Calculations on MgYNi4 (space group F-43m) with HSE06 (remark: doubtful: it includes the strain energy of another functional's geometry) yield a formation energy per atom of -0.3 eV/atom.
Calculations on HfTaZr₂Ge₂ (space group P4mm) with MS-B86bl yield a density of electronic states g(E) within roughly 0.2 eV on either side of the Fermi level of 0.658 states/eV per atom.
With LDA, we obtain for Zr₆GeSb₂ (space group P6̄2c) a density of electronic states g(E) within roughly 0.4 eV on either side of the Fermi level of 0.630 states/eV per atom.
With PBEsol+DMFT, we obtain for Hf₄Fe₃Rh (space group Pmmm) a largest screened d-shell local moment in the paramagnetic phase of 0.346 μB, a largest instantaneous d-shell magnetic moment of 1.682 μB and a quasiparticle mass renormalization of 1.420.
With r2SCAN, we obtain for Ba₂CoAuN (space group P4/mmm) (-0.5% biaxial strain in the (001) plane) a theoretical VBM–CBM gap of 0.0 eV.
With r2SCAN, we obtain for Mn2Fe3Pt3 (space group R-3m) (on the lattice of Mn2Fe3Co3) a density of electronic states g(E) within roughly 0.2 eV on either side of the Fermi level of 0.534 states/eV per atom, a DOS spin polarization near EF of -33.19 % and a largest on-site spin moment of 3.448 μB.
With r²SCAN+D3(BJ), we obtain for C₆N₄ (space group P2₁/c) (+0.8% biaxial strain in the (010) plane) a lattice parameter a of 6.909 Å, a b lattice parameter of 5.933 Å, a lattice parameter c of 9.458 Å, a volumetric mass density of 1.422 g/cm³, a mean NN distance of 1.201 Å and a shortest C–neighbor distance in the first coordination shell of 1.158 Å. Experimentally, C6N4 (P21/c) has b = 6.214 Å (295 K, diffraction, on the paper's own axes).
Calculations on AgCuPS₄ (space group I4̄) with mBEEF yield a density of electronic states g(E) within roughly 0.2 eV on either side of the Fermi level of 0.667 states/eV per atom.
Calculations on corundum-type V2O3 (space group R-3c) with SCAN yield a density of electronic states g(E) within roughly 0.2 eV on either side of the Fermi level of 0.405 states/eV per atom, a DOS spin polarization near EF of 100 % and a largest on-site spin moment of 1.889 μB. Experiment gives it an ordered moment of 1.2 μB (for V).
Calculations on Mg₂Y₃ (space group P4/mmm) (at 4.5 GPa) with optPBE-vdW (remark: doubtful) yield a real part of the complex refractive index at 193 nm of 1.297.
Calculations on Ta₃Ir₄Ti (space group P4/mmm) with MACE-MPA-0 (machine-learned potential) yield a polycrystalline shear modulus in the Voigt-Reuss-Hill approximation of 101.9 GPa, a VRH Young's modulus of 271.6 GPa, a C11 of 440.7 GPa, a C12 of 173.2 GPa, a C13 of 187.2 GPa and a C33 of 449.8 GPa.
With PBEsol, we obtain for beta-Zn₂V₂O₇ (-3% biaxial strain in the (001) plane) (remark: doubtful: it relaxed to a cell whose proportions differ from the given one's by over 8%) a harmonic mean of the directional hole effective masses of 2.423 m0, an energy relative to the unstrained structure of 10.31 meV atom⁻¹ and an average in-plane stress (σxx + σyy)/2 (tensile > 0) of -4.525 GPa.
Calculations on Sc₂Zr₃N₄ (space group P3̄m1) with vdW-DF3-opt1 yield a theoretical VBM–CBM gap of 0.0 eV.
With HSE06, we obtain for Rb₂CdTiO₄ (space group I4̄) a bulk modulus B of 46 GPa.
With PBEsol, we obtain for CoPt₇ (space group I4/mmm) (+0.8% biaxial strain in the (001) plane) a net magnetic moment μ of 0.4 μB per atom.
With PBEsol, we obtain for UCoAl4 (space group P-62m) (+2% uniaxial strain along [0001]) a net magnetic moment μ of 0.3 μB per atom.
Calculations on CoPdSi₄ (space group P4/mmm) with PBEsol yield a lowest ω_opt(Γ) (< 0 if imaginary) of 145.8 cm⁻¹.
Calculations on BaNiO₃ (space group P6₃mc) with DD-PBE0 yield a theoretical direct band gap of 2.959 eV.
With HSE06+D3, we obtain for C₈H₆Cl₂N₂ (space group Pca2₁) a theoretical direct band gap of 4.262 eV and a harmonic mean of the directional hole effective masses of 1.796 m0. Experiment gives it an optical gap of 3.8 eV (single crystal, along b, 294 K, polarized transmittance).
With rev-vdW-DF2, we obtain for WS3 (space group Pbcn) a harmonic mean of the directional hole effective masses of 1.936 m0.
Calculations on SiO₂ (space group P6₂22) (+1.6% uniaxial strain along [0001]) with non-SCC DFTB (tight binding) yield an average volume per atom of 13 Å^3/atom. Measurements on unstrained SiO2 (P6222) find a volume of 13.23 Å³/atom (diffraction).
Calculations on LaInSeTe (space group R3m) with r2SCAN yield a harmonic mean of the directional hole effective masses of 0.274 m0, a polycrystalline shear modulus in the Voigt-Reuss-Hill approximation of 16.06 GPa, a VRH Young's modulus of 40.49 GPa, a C11 of 55.07 GPa and a C12 of 16.75 GPa.
With PBEsol, we obtain for AgCo₄ (space group I4/m) (+3% biaxial strain in the (001) plane, other dimensions held) a mean NN distance of 2.463 Å, a shortest Ag–neighbor distance in the first coordination shell of 2.615 Å and a d_max from Ag to its first coordination shell of 2.652 Å.
With r2SCAN, we obtain for Zr4Fe7Ge6 (space group Im-3m) a lattice parameter a of 8.050 Å, a volumetric mass density of 7.585 g/cm³, a mean NN distance of 2.590 Å, a shortest Fe–neighbor distance in the first coordination shell of 2.510 Å and a d_max from Fe to its first coordination shell of 2.526 Å.
Calculations on TiSe3 (space group Cmcm) with GFN1-xTB (tight binding) yield a density of electronic states g(E) within roughly 0.2 eV on either side of the Fermi level of 0.226 states/eV per atom.
With LDA, we obtain for Ruddlesden-Popper Sr₂HfO₄ (space group I4/mmm) an average volume per atom of 15 Å^3/atom.
With PBEsol, we obtain for Pb₄MgS₃Se₂ (space group I4mm) (+1.5% shear strain between [100] and [001]) (remark: doubtful) a harmonic mean of the directional hole effective masses of 0.240 m0.
Calculations on TaFe₄Hg (space group F4̄3m) with TPSS yield a density of electronic states g(E) within roughly 0.2 eV on either side of the Fermi level of 0.672 states/eV per atom, a DOS spin polarization near EF of 8.29 % and a largest on-site spin moment of 1.958 μB.
With LDA, we obtain for Ru₅Co₂ (space group C2/m) (spins parallel) a density of electronic states g(E) within roughly 0.4 eV on either side of the Fermi level of 1.173 states/eV per atom, a DOS spin polarization near EF of -13.76 % and a largest on-site spin moment of 1.404 μB.
Calculations on PdNiSn (space group P-62m) with r²SCAN+rVV10 (remark: doubtful) yield a density of electronic states g(E) within roughly 0.2 eV on either side of the Fermi level of 0.351 states/eV per atom.
With r2SCAN, we obtain for Pt₂AgSn₄ (space group R3̄m) an average volume per atom of 22 Å^3/atom.
With SG4, we obtain for Y3Ir (space group Cmcm) (at 6 GPa) an average volume per atom of 24 Å^3/atom.